First-principles data

Within DD-r2SCANH with spin-orbit coupling, trigonal NaCaLuF₆ (P3) is found to have a computed E_gap of 13.06 eV.
Within DFT-PBEsol, trigonal Co₂GaGe₂ (P3̄m1) is found to have an atomic volume of 13.4 A^3/atom.
Within DFT-r2SCAN, monoclinic La₂C₂Se (C2/c) is found to have a computed E_gap of 0.00 eV.
wurtz-stannite Ag₂HgGeS₄ was studied in the study of doping limits (r2SCAN, against HSE06's band edges), where its n-type pinning energy below the CBM equals 0.18 eV and its p-type Fermi-level pinning energy above the valence-band maximum equals 0.29 eV.
Within DFT-r2SCAN, orthorhombic ZrMnGe₂ (Pbam) (NM calculation) is found to have a volumetric mass density of 7.84 g/cm³, an E_coh per atom of 4.55 eV atom⁻¹ and a density of states at the Fermi energy of 0.936 per eV per atom.
Within DFT-PBEsol, modderite (cobalt arsenide) is found to have an atomic volume of 12.8 A^3/atom. Experimentally, it has a volume of 13.52 Å³/atom (diffraction).
Within DFT-r2SCAN, orthorhombic LaPt₅Ge₂(110) surface (Immm) is found to have a WF of 3.83 eV.
Within DFT-r2SCAN, monoclinic La₂ZnSnO₆ (P2₁/c) is found to have a formation energy of -2.78 eV atom⁻¹.
Within DFT-r2SCAN, monoclinic CoRu₃Sn (Cm) (remark: the magnetic order is undecided) is found to have a net spin moment of 0.00 Bohr magnetons per atom.
Within r2SCAN+rVV10, orthorhombic ScCuIn₂(010) surface (Cmcm) is found to have a WF of 3.74 eV.
Within r2SCAN+U, orthorhombic barium dititanate (BaTi₂O₅) (Pnma) is found to have a volumetric mass density of 4.71 g/cm³ and a decomposition energy (negative if stable) of 5 meV atom⁻¹. Experiment gives BaTi2O5 (monoclinic, C2) a density of 5.2 g/cm³ (single crystal).
orthorhombic lithium magnesium nitride was studied in DFT-HSE06, where its computed E_gap equals 3.48 eV. As measured, LiMgN (alloy, Fm-3m) has a band gap of 3.3 eV.
Ti18C15N (C2/m) was studied in DFT-r2SCAN, where its atomic volume equals 10.7 A^3/atom.
Within r2SCAN+rVV10, orthorhombic Sr₂ZnP₂(130) surface (Cmc2₁) is found to have a surface energy of 0.84 J m-2.
The (111) facet of tetragonal copper(II) tantalate (CuTa₂O₆) (P4₂/mnm) was studied in DFT-r2SCAN (remark: may be polar), where its surface energy equals 1.11 J m-2.
A Cr_{Sn} center in cubic Bi₁₂SnO₂₀ (I23) was studied in r2SCAN, against HSE06's band edges, where its donor ionization energy equals 1.32 eV and its depth of the defect's deepest level from the nearer band edge equals 1.50 eV.